Computed values

We ran N12 on TaRuCu2 in #139 (remark: doubtful: it includes the strain energy of another functional's geometry) and found that its energy of formation is -0.1 eV/atom.

We ran r2SCAN on the point defect C_N (site 2 of 4) in Hf3Zr5N8 in #2 (1 in 16) and found that its substitution energy is 1.3 eV.

When the point defect Vac_Os^× in MgNbOsGa in #216 (32-atom cell) is calculated with HSE06, the computed widest gap near the Fermi level is 0.390 eV and the computed gap between filled and empty levels is 0.000 eV.

We ran vdW-DF-C09 on a (110)-oriented NbAu4 surface in #87 (13.5 Å film) (remark: doubtful: it includes the strain energy of another functional's geometry) and found that its surface energy is 1.8 J/m2.

We ran r2SCAN on a (11-20)-oriented CsMnVCl6 surface in #149 (12.6 Å film) (remark: doubtful: the reference from which the result counts may be unsound) and found that its surface energy is 0.1 J/m2.

We ran r2SCAN on Fe5Ni3B4 in Amm2 and found that its net moment is 1.0 μB/atom.

We ran r2SCAN on Zn4TeSSe2 in #6 and found that its energy of mixing from Zn2SSe and Zn2TeSe in the Pmc21 structure is 27.38 meV/atom.

We ran PET-OMat-S (machine-learned potential) on La2InGa in P4/mmm and found that its lowest optical phonon at the zone centre (negative if imaginary) is 70.30 cm⁻¹.

Experimentally, NaCrSi2O6 (C2/c) has an ordered moment of 2.3 μB (for Cr). We ran EV93 on NaCrSi2O6 in C2/c and found that its largest spin moment on one atom is 2.832 μB.

We ran r2SCAN on the point defect Vac_Al^× in Y3CuGa2Al3 in #157 (27-atom cell, from the pure elements) and found that its defect formation energy is 1.8 eV.

When a (10-10)-oriented Zr3NiCu2Al3 surface in #189 (16.9 Å film) is calculated with r2SCAN, the surface energy is 2.1 J/m2.

We ran rSCAN on Cd2SiGePAs3 in #1 and found that its energy of formation is -0.2 eV/atom.